DFT results

formula & space group & case & method & remark & result & lab value \\
\hline
K2S3 & Pnma & - & DFT (LDA) & - & average volume per atom 24.4 Å³/atom & K2S3 (Cmc21): volume = 27.08 Å³/atom (diffraction) \\
hexagonal YGaO3 & P63cm & - & DFT-r2SCAN & - & ΔHf -3.00 eV per atom & - \\
Ga2AlN3 & P3m1 & - & DFT-PBE & - & Hill shear modulus 108.1 GPa; Young's modulus (Voigt–Reuss–Hill average) 269.8 GPa; elastic modulus C11 356.1 GPa; elastic modulus C12 105.8 GPa; elastic modulus C13 74.52 GPa & - \\
Sn4S3SeTe4 & P3m1 & +3.6% shear strain between [11-20] and [1-100] & PBE+D3(BJ) & doubtful: the average over energy may be far from the value at the Fermi level itself, and can even change the other way & electronic density of states near the Fermi level (within about 0.4 eV) 0.397 states/eV per atom & - \\